Q: What does MACE-MPA-0 (machine-learned potential) give for TiTaNb2Co8 (R3m) (-1.5% biaxial strain in the (0001) plane)?
A: The strain energy per atom is 6.083 meV/atom and the average of the two in-plane principal stresses (tension taken as positive) is -5.257 GPa.

Q: What does DFT (LDA) give for triclinic Ca2MgH4Sb2O10 (P-1, no. 2)?
A: The calculated E_gap is 2.68 eV.

Q: What does DFT (LDA) give for PbCdI4 (P3m1) (remark: without LO-TO splitting)?
A: The highest optical phonon frequency at Γ is 143 cm⁻¹.

Q: What does DFT-PBEsol give for orthorhombic GeZr3O8 (Pmmm, no. 47)?
A: The minimum optical phonon frequency ω_min at the Γ point (imaginary modes negative) is -369.3 cm⁻¹.

Task: estimate the PET-OMAD-S (machine-learned potential) result for Cs2HfI6 (Fm-3m) (+3% biaxial strain in the (110) plane) (remark: without LO-TO splitting).
Answer: highest optical phonon frequency at Γ 151 cm⁻¹

Q: What does DFT (LDA) give for ZrTaWC3 (P-3m1) (P-3m1 order with 0% unlike pairs) (remark: doubtful: it includes the strain energy of another functional's geometry)?
A: The energy relative to the P3m1 ordering is 23.56 meV/atom.

Task: estimate the rev-vdW-DF2 result for MoSeTe (P-3m1) (+1.5% biaxial strain in the (0001) plane).
Answer: unit-cell parameter a 3.472 Å, c 13.52 Å, mass density 7.120 g/cm³, average nearest-neighbour interatomic distance 2.618 Å, minimum first-shell coordination distance d_min of Mo 2.563 Å and longest center-to-vertex distance in the Mo coordination polyhedron 2.729 Å

Task: estimate the DFT-r2SCAN result for ZrCoAs (P4/nmm).
Answer: atomic volume 17.7 A^3/atom

Task: estimate the optB88-vdW result for orthorhombic WMo3Te8 (Imm2, no. 44) ((001) biaxial strain, ε = -3.6%).
Answer: direction-averaged hole mass m_h (harmonic mean) 0.669 m₀

Q: What does DFT-PBEsol give for CsBiO3 (Pm-3m)?
A: The Hill shear modulus is 65.48 GPa, the VRH-averaged elastic modulus E is 157.7 GPa, the stiffness matrix element C11 is 192.6 GPa, the stiffness matrix element C12 is 36.94 GPa, the stiffness matrix element C44 is 58.34 GPa and the Hill-averaged Poisson ratio is 0.204.

Q: What does WC give for BaSrO2 (R-3m) (P2/m order) (remark: doubtful: it includes the strain energy of another functional's geometry)?
A: The energy relative to the R-3m ordering is -0.008 meV/atom.

Task: estimate the DFT-PBE result for monoclinic NbSe2Br2 (C2/m, no. 12) ((001) biaxial strain, ε = +1.2%) (remark: doubtful).
Answer: direction-averaged hole mass m_h (harmonic mean) 1.584 m₀

Task: estimate the DFT-r2SCAN result for orthorhombic TaVO5 (Cmmm, no. 65).
Answer: unit-cell parameter a 7.278 Å, lattice constant b 9.161 Å, c 7.177 Å, mass density 4.329 g/cm³ and average nearest-neighbour interatomic distance 1.827 Å

Task: estimate the SCAN result for monoclinic LuTaO4 (P21, no. 4).
Answer: atomic volume 11.5 A^3/atom
Measurements on LuTaO4 (P2/c) find a volume of 11.92 Å³/atom (diffraction).

Task: estimate the DFT-PBEsol result for trigonal Co2GaAl2 (P3m1, no. 156).
Answer: heat of formation -0.42 eV/atom

Task: estimate the DFT-r2SCAN result for tetragonal LiBGeO4 (I-4, no. 82).
Answer: average electron effective mass 0.58 m₀